| formula | symmetry | case | theory | remark | result | experiment |
|---|---|---|---|---|---|---|
| ordered Sc0.4In0.2Al0.4N | R-3m, rhombohedral | - | PBEsol | - | lattice constant a 3.077 Å; lattice constant c 37.74 Å | - |
| CuInSe2 | Pmn21 | (100) surface, 4.1 Å film | PBE | - | ionization energy 4.9 eV | CuInSe2 (I-42d): ionisation energy = 5.65 eV (single crystal, (011) face, photoelectron spectroscopy) |
| delta-GaSe | P63mc | sheet, 2 layers | PBE+D3(BJ) | - | cleavage energy 0.3 J/m2 | - |
| ordered Sc0.5Al0.5N | Cm, monoclinic | point defect Cd_Al, under +1.5% of biaxial strain in the (10-10) plane ({211} on the underlying cubic axes), 1 in 9 | PBEsol | - | lattice constant a 5.642 Å; lattice constant b 3.298 Å; lattice constant c 5.776 Å; mean distance from the doped site to its 4 nearest neighbours 2.262 Å; change in volume per atom 1.398 % | - |
| ordered Ga0.2Al0.8P0.8As0.2 | R3m, rhombohedral | (11-20) surface plane, 3.9 Å film | r²SCAN | - | mean distance to the nearest neighbour 2.296 Å; distance between the film's outermost nuclei 2.577 Å; shortest distance between two atoms 2.276 Å | - |
| WTiO4 | P-421m | neutral W vacancy, 24-atom cell | PBEsol | - | mean outward shift of the defect site's first shell of neighbours 0.153 Å; largest shift of a host atom 0.322 Å | - |
| SrCaZrRuO6 | I-4, tetragonal | - | WC | - | net magnetic moment 0.2 μB/atom | - |
| RbAuO | I4/mmm, tetragonal | point defect F_O, 25% F | HSE06@PBE | - | calculated gap between filled and empty levels 1.079 eV; net spin moment of the cell 1 μB; largest spin moment on one atom 0.169 μB | - |
| TiNbO4 | Cmmm | - | MS2 | doubtful | density of states within about 0.4 eV of the Fermi level 0.440 states/eV per atom | - |
| Ca3Ga8 | Immm, orthorhombic | - | r2SCAN+SOC | - | density of states within about 0.4 eV of the Fermi level 0.311 states/eV per atom | - |
| 12R-PbI2 | - | 2D form, 1 layer | LAK | - | calculated smallest direct gap 3.499 eV | PbI2 (P63mc): optical gap = 2.58 eV (nanostructure, 3 layers, 3 nm, 4 K, exciton photoluminescence peak wavelength) |
| ordered Zn0.75Cd0.25Se0.5S0.5 | Pm, monoclinic | - | PET-OMat-S (machine-learned potential) | - | bulk modulus 57 GPa | - |
| ordered Al0.25In0.25Ga0.5P | I-42m, tetragonal | - | PBE+D3(BJ) | - | highest zone-centre vibration of the computed cell 456.5 cm⁻¹; energy of mixing from InGaP2 and AlGaP2 in the P-4m2 structure -2.076 meV/atom | - |
| Ge6SiC | P3m1 | (11-20) surface, 5.8 Å film | PBE | - | surface energy 0.6 J/m2 | - |
| HfTi2N3 | P-3m1, trigonal | - | TPSS | - | density of states within about 0.4 eV of the Fermi level 0.370 states/eV per atom | - |
| TaVN2 | P-6m2, hexagonal | - | PET-MAD-S 1.6 (machine-learned potential) | - | volume 10 Å³/atom | - |
| 3C-SiC | F-43m, cubic | (110) surface plane, 15.5 Å film, hydrogen-capped | PBE | - | calculated smallest direct gap 1.703 eV | bulk SiC (3C, F-43m): smallest direct gap = 6.0 eV (298 K) |
| NbW3Se3S5 | Pm, monoclinic | - | LDA | doubtful: it includes the strain energy of another functional's geometry | energy of mixing from NbW3Se8 and NbW3S8 in the Pm structure -5.116 meV/atom | - |
| BiSb3Se6 | - | 2D form | PBEsol | - | ionization energy 5.5 eV | - |
| ordered Ga2.5Al0.5N2P | Cm, monoclinic | - | PBE | - | shear modulus (Hill average) 72.41 GPa; Young's modulus (Hill average) 181.4 GPa; Poisson's ratio (Hill average) 0.253; Vickers hardness (empirical estimate) 10.93 GPa | - |
| Ti3MoAl2N2 | P3m1, trigonal | point defect v_Mo^×, 32-atom cell | PBE | - | density of states within about 0.4 eV of the Fermi level 0.500 states/eV per atom | - |
| MgCdTe2 | P3m1 | - | PBE+D4 | doubtful: it includes the strain energy of another functional's geometry | formation energy -0.6 eV/atom | - |
| Co | Fm-3m | neutral C interstitial, 27-atom cell, from the pure elements | PET-OMat-S (machine-learned potential) | - | formation energy 0.6 eV | - |
| ordered PbS0.8Se0.2 | Immm, orthorhombic | (010) surface plane, 5.9 Å film | revTPSS | - | electron affinity 2.8 eV | - |